DFT results

DFT-PBE gives Ni13La4C4 in No. 65 a unit-cell edge length a of 11.99 angstrom, a cell parameter along the b axis of 12.13 angstrom and a c of 3.978 angstrom.
DFT-PBE gives Re2PbO6 in No. 166 (uniaxially strained by -2.4% along [0001]) a unit-cell edge length a of 10.60 angstrom, a c of 11.04 angstrom, a density of 9.396 g/cm3, a mean NN distance of 1.994 angstrom, a shortest Re–neighbor distance in the first coordination shell of 1.879 angstrom and a maximum first-shell bond length around rhenium of 2.071 angstrom. Experimentally, unstrained Re2PbO6 (rhombohedral phase I, R-3m) has a = 10.37, c = 11.118 Å (300 K, hexagonal setting, powder XRD).
DFT-PBE gives Ca2LaFeO6 in R-3 (-3.6% biaxial strain in the (0001) plane) a unit-cell edge length a of 5.658 angstrom, a c of 13.98 angstrom, a density of 4.766 g/cm3, a mean NN distance of 1.994 angstrom, a shortest Fe–neighbor distance in the first coordination shell of 1.864 angstrom and a maximum first-shell bond length around iron of 1.864 angstrom.
DFT-PBE predicts that NiB (nickel monoboride) in No. 63 has a unit-cell edge length a of 2.949 angstrom, a cell parameter along the b axis of 7.360 angstrom, a c of 2.979 angstrom, a density of 7.140 g/cm3 and a mean NN distance of 1.946 angstrom. In experiments on it, a = 2.93 Å (oC8, on the paper's own axes) and the density is 7.13 g/cm³ (CrB type).
PBE+D3(BJ) predicts that SnZrS2Se2 in No. 6 has a unit-cell edge length a of 5.940 angstrom, a cell parameter along the b axis of 3.697 angstrom, a c of 6.569 angstrom, a density of 4.974 g/cm3, a mean NN distance of 2.585 angstrom and a β angle of the conventional unit cell of 91.31 °.
PBE+U gives NiAgLa4O8 in No. 65 a unit-cell edge length a of 5.634 angstrom, a cell parameter along the b axis of 12.79 angstrom and a c of 5.670 angstrom.
DFT-PBEsol predicts that GaP (gallium phosphide) in No. 166 (+0.75% (0001) biaxial strain) has a unit-cell edge length a of 3.856 angstrom, a c of 19.02 angstrom, a density of 4.096 g/cm3, a mean NN distance of 2.293 angstrom, a shortest Ga–neighbor distance in the first coordination shell of 2.380 angstrom and a maximum first-shell bond length around gallium of 2.449 angstrom. Experimentally, unstrained GaP (zincblende, F-43m) has a density of 4138 kg/m³ (298 K).
DFT-PBEsol gives PbGaAu4 in No. 146 (under 3 GPa) a unit-cell edge length a of 5.407 angstrom, a c of 13.44 angstrom, a density of 15.59 g/cm3, a mean NN distance of 2.769 angstrom, a shortest Ga–neighbor distance in the first coordination shell of 2.734 angstrom and a maximum first-shell bond length around gallium of 2.734 angstrom.
DFT-PBEsol gives BiCuCs2F6 in No. 225 a unit-cell edge length a of 8.984 angstrom, a density of 5.976 g/cm3 and a mean NN distance of 2.409 angstrom.
PBE+D3(BJ) gives HfTe5 in Cmcm a unit-cell edge length a of 3.956 angstrom, a cell parameter along the b axis of 14.26 angstrom, a c of 13.49 angstrom, a density of 7.127 g/cm3, a mean NN distance of 2.889 angstrom and a shortest Te–neighbor distance in the first coordination shell of 2.796 angstrom. In the lab, HfTe5 (Cmcm) shows a = 3.964, b = 14.443, c = 13.684 Å (10 K, powder diffraction, on the paper's own axes) and a density of 6.858 g/cm³ (X-ray lattice constants).
DFT-PBE gives Sn2Ni2Sr in No. 129 a unit-cell edge length a of 4.503 angstrom and a c of 10.44 angstrom.
DFT-PBEsol predicts that NiAgAsCl in No. 160 has a unit-cell edge length a of 3.264 angstrom, a c of 22.55 angstrom, a density of 6.633 g/cm3 and a mean NN distance of 2.391 angstrom.
DFT-PBE gives Zn2SnMgO4 in No. 111 a unit-cell edge length a of 4.859 angstrom, a c of 4.752 angstrom, a density of 5.000 g/cm3, a mean NN distance of 2.058 angstrom, a shortest O–neighbor distance in the first coordination shell of 2.022 angstrom and a maximum first-shell bond length around oxygen of 2.256 angstrom.
DFT-PBE gives Zr2BaCaO6 in No. 123 a unit-cell edge length a of 4.187 angstrom, a c of 8.370 angstrom, a density of 5.159 g/cm3, a mean NN distance of 2.250 angstrom and a shortest Zr–X distance (X any atom) of 2.044 angstrom.
DFT-PBE gives Pd2GeSi in No. 31 (uniaxially strained by +2% along [010]) a unit-cell edge length a of 3.426 angstrom, a cell parameter along the b axis of 5.933 angstrom, a c of 6.255 angstrom, a density of 8.189 g/cm3, a mean NN distance of 2.509 angstrom and a shortest Si–neighbor distance in the first coordination shell of 2.461 angstrom.
DFT (LDA) gives Ag2NaPS4 in No. 121 a unit-cell edge length a of 5.965 angstrom, a c of 9.386 angstrom, a density of 3.957 g/cm3, a mean NN distance of 2.243 angstrom, a shortest S–neighbor distance in the first coordination shell of 2.052 angstrom and a maximum first-shell bond length around sulfur of 2.052 angstrom.
DFT (r2SCAN) gives Ti2ZrHf2N5 in No. 44 a unit-cell edge length a of 3.138 angstrom, a cell parameter along the b axis of 4.440 angstrom, a c of 15.68 angstrom, a density of 9.332 g/cm3, a mean NN distance of 2.199 angstrom and a shortest Ti–neighbor distance in the first coordination shell of 2.184 angstrom.
DFT-PBEsol predicts that Pd2PtFe9 in No. 123 (-1% (001) biaxial strain) has a unit-cell edge length a of 3.648 angstrom, a c of 11.24 angstrom, a density of 10.11 g/cm3, a mean NN distance of 2.579 angstrom, a shortest Fe–neighbor distance in the first coordination shell of 2.579 angstrom and a maximum first-shell bond length around iron of 2.619 angstrom.
DFT-PBEsol predicts that Al3InPd2 in No. 42 has a unit-cell edge length a of 5.389 angstrom, a cell parameter along the b axis of 8.886 angstrom, a c of 8.477 angstrom, a density of 6.685 g/cm3 and a mean NN distance of 2.632 angstrom.
DFT (r2SCAN) gives Mg3P2 in P-3m1 a unit-cell edge length a of 4.136 angstrom, a c of 6.529 angstrom, a density of 2.316 g/cm3 and a mean NN distance of 2.578 angstrom. Experiment gives Mg3P2 (Ia-3) a density of 2.055 g/cm³.
DFT-PBE predicts that PbCsF2I in No. 47 has a unit-cell edge length a of 4.354 angstrom, a cell parameter along the b axis of 4.625 angstrom, a c of 16.04 angstrom, a density of 5.192 g/cm3 and a mean NN distance of 2.850 angstrom.
DFT-PBE predicts that CoNiSi2 in Pmn21 (-1.5% biaxial strain in the (100) plane) has a unit-cell edge length a of 3.245 angstrom, a cell parameter along the b axis of 5.143 angstrom, a c of 5.713 angstrom, a density of 6.054 g/cm3, a mean NN distance of 2.273 angstrom and a shortest Co–neighbor distance in the first coordination shell of 2.287 angstrom.
PBE+D3(BJ) predicts that Ag2H2PCl in No. 6 has a unit-cell edge length a of 3.761 angstrom, a cell parameter along the b axis of 4.585 angstrom, a c of 6.239 angstrom, a density of 4.481 g/cm3, a mean NN distance of 1.679 angstrom and a β angle of the conventional unit cell of 101.8 °.
DFT-PBE predicts that Al4As3Sb in R3m (at 2 GPa) has a unit-cell edge length a of 4.098 angstrom, a c of 40.24 angstrom, a density of 3.868 g/cm3, a mean NN distance of 2.481 angstrom, a shortest As–neighbor distance in the first coordination shell of 2.457 angstrom and a maximum first-shell bond length around arsenic of 2.491 angstrom.
DFT (r2SCAN) predicts that HgZnSTe in P3m1 has a unit-cell edge length a of 4.263 angstrom, a c of 13.88 angstrom, a density of 6.472 g/cm3, a mean NN distance of 2.532 angstrom, a shortest Hg–neighbor distance in the first coordination shell of 2.557 angstrom and a maximum first-shell bond length around mercury of 2.820 angstrom.
DFT-PBE gives orthorhombic zinc germanium nitride in No. 33 (-1% (100) biaxial strain) a unit-cell edge length a of 5.555 angstrom, a cell parameter along the b axis of 6.434 angstrom, a c of 5.201 angstrom, a density of 5.932 g/cm3, a mean NN distance of 1.917 angstrom and a shortest N–neighbor distance in the first coordination shell of 1.874 angstrom. When ZnGeN2 (Pna21) is measured, a = 5.454, b = 6.441, c = 5.194 Å (diffraction, on the paper's own axes).
DFT (r2SCAN) gives NbHf2O6 in No. 164 (-1.5% (0001) biaxial strain) a unit-cell edge length a of 3.483 angstrom, a c of 8.913 angstrom, a density of 9.678 g/cm3, a mean NN distance of 2.150 angstrom, a shortest O–neighbor distance in the first coordination shell of 2.145 angstrom and a maximum first-shell bond length around oxygen of 2.505 angstrom.
DFT (LDA) predicts that PtK2SeS in No. 47 (-0.8% (001) biaxial strain) has a unit-cell edge length a of 3.622 angstrom, a cell parameter along the b axis of 6.957 angstrom, a c of 9.385 angstrom, a density of 5.397 g/cm3, a mean NN distance of 2.714 angstrom and a shortest Pt–neighbor distance in the first coordination shell of 2.358 angstrom.
DFT-PBE predicts that Zn3CdMg2O6 in No. 156 (+2% (11-20) biaxial strain) has a unit-cell edge length a of 3.129 angstrom, a c of 15.57 angstrom, a density of 5.801 g/cm3, a mean NN distance of 2.174 angstrom, a shortest Cd–neighbor distance in the first coordination shell of 2.360 angstrom and a maximum first-shell bond length around cadmium of 2.384 angstrom.
DFT-PBEsol gives GaBNSb in P3m1 a unit-cell edge length a of 3.446 angstrom, a c of 5.833 angstrom, a density of 5.986 g/cm3, a mean NN distance of 1.856 angstrom, a shortest B–neighbor distance in the first coordination shell of 1.555 angstrom and a maximum first-shell bond length around boron of 1.555 angstrom.
DFT-PBEsol predicts that GeSiO4 in No. 65 (uniaxially strained by +2% along [010]) has a unit-cell edge length a of 6.075 angstrom, a cell parameter along the b axis of 6.252 angstrom, a c of 2.770 angstrom, a density of 5.199 g/cm3, a mean NN distance of 1.813 angstrom and a shortest Si–neighbor distance in the first coordination shell of 1.802 angstrom.
PBE+D3(BJ) predicts that VInTe4 in No. 10 has a unit-cell edge length a of 6.028 angstrom, a cell parameter along the b axis of 3.656 angstrom, a c of 7.433 angstrom, a density of 6.903 g/cm3, a mean NN distance of 2.722 angstrom and a β angle of the conventional unit cell of 96.75 °.